LDA run on CaHgSn [P6₃mc] (remark: doubtful: it includes the strain energy of another functional's geometry) finished: enthalpy of formation = -0.63 eV/atom
PET-OMAD-S (machine-learned potential) run on Rb2K2AuBr2Cl [P2/m] finished: enthalpy of formation = -1.41 eV/atom
GGA-PBEsol run on TiPt₂Zn₂ [C2/m] finished: enthalpy of formation = -0.63 eV/atom
LAK run on MoGe₂ [P6₂22] (remark: doubtful: it includes the strain energy of another functional's geometry) finished: enthalpy of formation = 0.01 eV/atom
GGA-PBEsol run on ScPdNiGa [F-43m] finished: enthalpy of formation = -0.71 eV/atom
r²SCAN run on monoclinic Ba₂BiSbO₆ finished: enthalpy of formation = -2.29 eV/atom
LDA run on Nb₄Fe₂NiPtSn₄ [I-4] finished: enthalpy of formation = -0.34 eV/atom
GGA-PBEsol run on Ti₈Mo₄Ni₃Rh [Pm-3m] finished: enthalpy of formation = -0.36 eV/atom
PET-MAD-S 1.6 (machine-learned potential) run on BeZnSiGeAs4 [I-4] finished: enthalpy of formation = -0.25 eV/atom
OFR2 run on Y₆CSe₃S₂ [C2/m] (remark: doubtful: it includes the strain energy of another functional's geometry) finished: enthalpy of formation = -1.88 eV/atom
r²SCAN run on LiCdInSe₃ [Cm] finished: enthalpy of formation = -0.95 eV/atom
PET-MAD-S 1.6 (machine-learned potential) run on Ta₁₂SnAu₃ [Fm-3] finished: enthalpy of formation = -0.04 eV/atom
r²SCAN run on TiNiGe₂ [P4/nmm] (remark: doubtful: it includes the strain energy of another functional's geometry) finished: enthalpy of formation = -0.44 eV/atom
PET-MAD-S 1.6 (machine-learned potential) run on Ti₂Pd₃ [Cmcm] finished: enthalpy of formation = -0.63 eV/atom
r2SCAN+D4 run on La₄Cs₄Se₃STe₄ [R3m] finished: enthalpy of formation = -1.93 eV/atom
LDA run on Pd₂Ni₆N [Fm-3m] (remark: doubtful: it includes the strain energy of another functional's geometry) finished: enthalpy of formation = -0.03 eV/atom
BEEF-vdW run on CrTiZrN₃ [I4mm] (remark: doubtful: it includes the strain energy of another functional's geometry) finished: enthalpy of formation = -1.21 eV/atom
r²SCAN run on Ti₅V₇ [P-3m1] finished: enthalpy of formation = 0.12 eV/atom
GGA-PBEsol run on La₆SbBiAs₄ [C2] finished: enthalpy of formation = -1.39 eV/atom
GGA-PBEsol run on chalcopyrite AgGaS2 [I-42d] finished: enthalpy of formation = -0.52 eV/atom [expt.: formation enthalpy -302.8 kJ/mol, or -0.7846 eV/atom (298 K, EMF)]
LDA run on Zr₂AuGe₂ [P4/mbm] finished: enthalpy of formation = -0.73 eV/atom
HSE06+D3(BJ) run on Nb3VS8 [Imm2] (remark: doubtful: it includes the strain energy of another functional's geometry) finished: enthalpy of formation = -1.24 eV/atom
HSE run on Sc4Ni8Pt8ZnAu3 [Fmm2] (remark: doubtful: it includes the strain energy of another functional's geometry) finished: enthalpy of formation = -0.61 eV/atom
TM run on Pt3Al [P4/mbm] finished: enthalpy of formation = -0.68 eV/atom [expt.: formation enthalpy -280 kJ/mol, or -0.7255 eV/atom (quoted from the de Boer 1988 and Pretorius 1991 compilations)]
r2SCAN+SOC run on Hf₄InC₂Sb [P-6m2] (remark: doubtful: it includes the strain energy of another functional's geometry) finished: enthalpy of formation = -0.85 eV/atom
r²SCAN run on SnTaNbO₆ [Cm] finished: enthalpy of formation = -2.58 eV/atom
r2SCAN+SOC run on LaRhSiN [P4/nmm] finished: enthalpy of formation = -1.41 eV/atom
GGA-PBEsol run on SrRu₂GeAs [I4mm] finished: enthalpy of formation = -0.60 eV/atom
HSE run on MgIrAgIn [F-43m] (remark: doubtful: it includes the strain energy of another functional's geometry) finished: enthalpy of formation = -0.25 eV/atom
r²SCAN run on NaLiZnO2 [C2/m] finished: enthalpy of formation = -1.70 eV/atom
r2SCAN+SOC run on Pd₃CuIn₂ [P4/mmm] finished: enthalpy of formation = -0.44 eV/atom
HSE run on Mg₂GaAl₂InO₈ [Cm] finished: enthalpy of formation = -2.57 eV/atom